Calculated properties

compound & symmetry & system & method & remark & result & experiment \\
\hline
B2 RuTi & - & - & r2SCAN & - & lattice constant a 3.070 Å; density 8.551 g/cm³; mean distance to the nearest neighbour 2.658 Å; shortest distance between two atoms 2.658 Å & a = 3.06 Å \\
AgAu2Pd9 & #123 & - & PET-OMAD-S (machine-learned potential) & - & elastic constant C44 64.27 GPa; Poisson's ratio (Hill average) 0.386 & - \\
KNaTiF6 & P312 & neutral Ti interstitial, 27-atom cell & PBEsol+SOC & - & net spin moment of the cell 3.998 μB; largest spin moment on one atom 1.085 μB; largest orbital moment on one atom, in size 0.052 μB & - \\
(11-20) ZnSrLiF6 surface & #149 & 10.3 Å thick film & r2SCAN & - & mean distance to the nearest neighbour 1.944 Å; distance between the film's outermost nuclei 9.758 Å; shortest distance between two atoms 1.825 Å & - \\
NbSi2C3 & Cm & N substituting for C (next to 2 Nb and 2 Si), 1 in 15 & PBEsol & - & substitution energy -2.05 eV & - \\
Zn2CdRb2S4 & #12 & neutral cadmium vacancy (V_Cd), supercell of 36 atoms & HSE06 & - & computed widest gap near the Fermi level 2.997 eV; computed gap between filled and empty levels 0.000 eV & - \\
Hf5C3Sn2 & C2/m & neutral Sn vacancy, 30-atom cell & r2SCAN & - & mean outward shift of the defect site's first shell of neighbours 0.000 Å; largest shift of a host atom 0.051 Å & - \\
15R-silicon carbide & - & tellurium incorporated on the silicon sublattice (Te_Si) (site 4 of 5), 1 out of 35 & GFN1-xTB (tight binding) & doubtful & computed widest gap near the Fermi level 1.177 eV & undoped SiC (15R, R3m): band gap 3.02 eV (0 K, indirect) \\
AlNaP2Se6 & #5 & isolated sheet, layer count 2 & r2SCAN+D3(BJ) & - & computed smallest direct gap 2.646 eV & - \\
SnOsNbLi & #216 & - & PET-MAD-S 1.6 (machine-learned potential) & - & longitudinal speed of sound in a polycrystal 4.753 km/s; transverse speed of sound in a polycrystal 2.323 km/s; elastic Debye temperature 308.5 K & - \\
Ag2SnSe2Te & Cmc21 & (010) surface, 7.5 Å film & r2SCAN+SOC & doubtful: it includes the strain energy of another functional's geometry & surface energy 0.14 J/m² & - \\
RhPt2Bi4 & C2/m & neutral Bi-on-Rh antisite, 28-atom cell, from the pure elements & r2SCAN & - & formation energy 2.43 eV & - \\
ScZrTi2P2 & I4mm & neutral Ti interstitial, 30-atom cell, from the pure elements & mBEEF & doubtful: it includes the strain energy of another functional's geometry & formation energy 5.59 eV & - \\
hexagonal tungsten disilicide & - & zirconium incorporated on the tungsten sublattice (Zr_W), 16.7% Zr doping & WC & - & computed gap between filled and empty levels 0.000 eV & - \\
Cu2ScYO4 & #164 & - & HISS & - & computed band gap 4.38 eV & - \\
(001) cubic calcium hexafluorozirconate surface & - & 4.3 Å thick film & LDA & - & ionization energy 8.75 eV & - \\
CuAg2FrTeS & #8 & - & PBEsol & - & hole mass (harmonic mean over directions) 0.542 m_e; energy of mixing from FrAg2CuTe2 and FrAg2CuS2 in the C2/m structure 4.365 meV/atom & - \\
CuSr2Ba & #160 & - & WC & - & density of states within about 0.4 eV of the Fermi level 0.841 states/eV per atom & - \\
(11-20) VTaB4 surface & #191 & 4.6 Å thick film & r2SCAN & - & mean distance to the nearest neighbour 1.939 Å; distance between the film's outermost nuclei 3.050 Å; shortest distance between two atoms 1.738 Å & - \\
Mg2Cd2ZnTe5 & Cm & - & DSH & - & computed widest gap near the Fermi level 2.332 eV; computed gap between filled and empty levels 2.332 eV & - \\
iridium pernitride & #14 & chromium incorporated on the iridium sublattice (Cr_Ir), 1 out of 16 & vdW-DF & doubtful: the moment doesn't fit the electron count, so bands are partly filled on this k-mesh & net spin moment of the cell 2.703 μB; largest spin moment on one atom 2.374 μB & - \\
In3Ga2As4Sb & R3m & (11-20) surface, 6.4 Å film & LDA & doubtful: it includes the strain energy of another functional's geometry & surface energy 0.64 J/m² & - \\
(010) Sn2GeSiO8 surface & #44 & 9.7 Å thick film & MACE-MPA-0+D3(BJ) (machine-learned potential) & - & surface energy 1.22 J/m² & - \\
PbMnTeO6 & #149 & neutral oxygen vacancy (V_O), supercell of 27 atoms & DSH & not the ground state & computed widest gap near the Fermi level 1.408 eV; computed gap between filled and empty levels 1.408 eV; net spin moment of the cell 9 μB; largest spin moment on one atom 3.228 μB & - \\